Curie-Weiss temperature: calculated and measured

### double perovskite Sr2LuRuO6
| source | value | notes |
|---|---|---|
| DFT-r2SCAN | -219 K | calculated |
| lab | -353 K | - |

### olivine-type LiNiPO4
| source | value | notes |
|---|---|---|
| r2SCAN+U | -39 K | calculated |
| lab | -79 K | orthorhombic |

### K2AgF4 (P21/c)
| source | value | notes |
|---|---|---|
| DFT-r2SCAN | 4.1 K | calculated |
| lab | 1 K | β, Na2CuF4 type |

### delafossite AgFeO2 (R-3m)
| source | value | notes |
|---|---|---|
| r2SCAN+U | -56 K | calculated |
| lab | -139 K | from the magnetic susceptibility, on a polycrystal |